First-principles data

PbFCl-type strontium fluorochloride by LAK => C33 84.3 GPa, C44 31.2 GPa, C66 32.7 GPa [measured: C33 = 76.8 GPa (ultrasonic and Brillouin scattering), C44 = 28.7 GPa (ultrasonic and Brillouin scattering), C66 = 31.5 GPa (ultrasonic and Brillouin scattering)]
NbFeSb [F-43m] by PBE+D3 => C33 339 GPa, C44 72.2 GPa, C66 72.2 GPa
bcc chromium by vdW-DF2 => C33 382 GPa, C44 85.2 GPa, C66 85.2 GPa [measured: C44 = 99 GPa (bcc, 298 K)]
cubic boron arsenide [F-43m, cubic] by r2SCAN+rVV10 => C33 292 GPa, C44 159 GPa, C66 159 GPa [measured: C44 = 149 GPa (zinc blende, single crystal, 300 K, picosecond ultrasonics with literature bulk modulus)]
YAG garnet by PBE+D3 => C33 315 GPa, C44 107 GPa, C66 107 GPa [measured: C44 = 113.7 GPa (single crystal)]
fluorite thorium dioxide by HSE06 hybrid DFT => C33 384 GPa, C44 79.2 GPa, C66 79.2 GPa [measured: C44 = 79 GPa (single crystal, ultrasonic pulse echo)]
sodium magnesium fluoride [Pnma, orthorhombic] by vdW-DF-cx => C33 117 GPa, C44 39.3 GPa, C66 44.3 GPa
NaNO2 [Imm2] by PBE+D3 => C33 66.8 GPa, C44 13.3 GPa, C66 9.6 GPa
chromium gallium carbide [P6_3/mmc, hexagonal] by r2SCAN meta-GGA => C33 282 GPa, C44 100 GPa, C66 85.2 GPa
chalcopyrite copper gallium telluride [I-42d, tetragonal] by HSEsol => C33 83.2 GPa, C44 38.4 GPa, C66 38.3 GPa
zinc-blende GaSb [F-43m] by HSE06 hybrid DFT => C33 87.0 GPa, C44 45.7 GPa, C66 45.7 GPa [measured: C44 = 43.3 GPa (cubic, 298 K)]
rutile magnesium fluoride by r2SCAN0 => C33 219 GPa, C44 59.6 GPa, C66 107 GPa [measured: C33 = 201 GPa (single crystal), C44 = 55.2 GPa (single crystal, 298 K, ultrasonic pulse), C66 = 97.8 GPa (single crystal, 298 K, ultrasonic pulse)]
C14 TiCr2 [P63/mmc] by vdW-DF3-opt2 => C33 301 GPa, C44 54.8 GPa, C66 87.2 GPa
KI [Fm-3m] by AM05 => C33 22.6 GPa, C44 3.8 GPa, C66 3.8 GPa [measured: C44 = 3.7 GPa (cubic, single crystal, 298 K)]
L12-ordered CoPt3 by HSE06+D3 => C33 357 GPa, C44 141 GPa, C66 141 GPa [measured: C44 = 102 GPa (L12 ordered (Cu3Au type), single crystal, 300 K, inelastic neutron scattering)]
gamma-nickel orthosilicate by r2SCAN0 => C33 400 GPa, C44 119 GPa, C66 119 GPa [measured: C44 = 106 GPa (spinel, single crystal, 298 K)]
bismuth zinc oxyborate [Pba2, orthorhombic] by GGA-PBE => C33 160 GPa, C44 49.9 GPa, C66 44.2 GPa
half-Heusler LaPdBi by RPBE => C33 110 GPa, C44 26.4 GPa, C66 26.4 GPa
γ-germanium nitride by r2SCAN+D3 => C33 414 GPa, C44 247 GPa, C66 247 GPa
alpha-chromia by vdW-DF3-opt2 => C33 338 GPa, C44 148 GPa, C66 87.0 GPa [measured: C33 = 362 GPa (single crystal), C44 = 159 GPa (eskolaite, 298 K)]
lead chromate [P2_1/c, monoclinic] by vdW-DF2 => C33 69.9 GPa, C44 23.4 GPa, C66 15.2 GPa
cubic barium titanate by r2SCANh => C33 326 GPa, C44 139 GPa, C66 139 GPa [measured: C44 = 119 GPa (cubic)]
lutetium oxide [Ia-3, cubic] by r2SCAN0 => C33 257 GPa, C44 87.7 GPa, C66 87.7 GPa
sodium bromate [P2_13, cubic] by vdW-DF-cx => C33 56.6 GPa, C44 15.8 GPa, C66 15.8 GPa [measured: C44 = 15.2 GPa (single crystal)]
Re2C [P6_3/mmc, hexagonal] by PBE+D3 => C33 978 GPa, C44 266 GPa, C66 263 GPa
Cr3Si-type trimolybdenum silicide by optB86b-vdW => C33 483 GPa, C44 112 GPa, C66 112 GPa [measured: C44 = 130 GPa (single crystal, nanoindentation)]
karrooite (magnesium dititanate) [Cmcm, orthorhombic] by BEEF-vdW => C33 234 GPa, C44 73.0 GPa, C66 52.6 GPa
L12 ZrRh3 [Pm-3m, cubic] by optB88-vdW => C33 322 GPa, C44 140 GPa, C66 140 GPa
η′-Cu6Sn5 by revPBE+D3 => C33 156 GPa, C44 38.6 GPa, C66 47.1 GPa
orthorhombic cesium lead bromide by rev-vdW-DF2 (remark: it relaxed far from the starting structure) => C33 16.7 GPa, C44 5.8 GPa, C66 7.3 GPa
AlB2-type MgB2 [P6/mmm] by HSEsol => C33 286 GPa, C44 79.9 GPa, C66 190 GPa
orthorhombic lanthanum gallate by HSE06 hybrid DFT => C33 330 GPa, C44 104 GPa, C66 107 GPa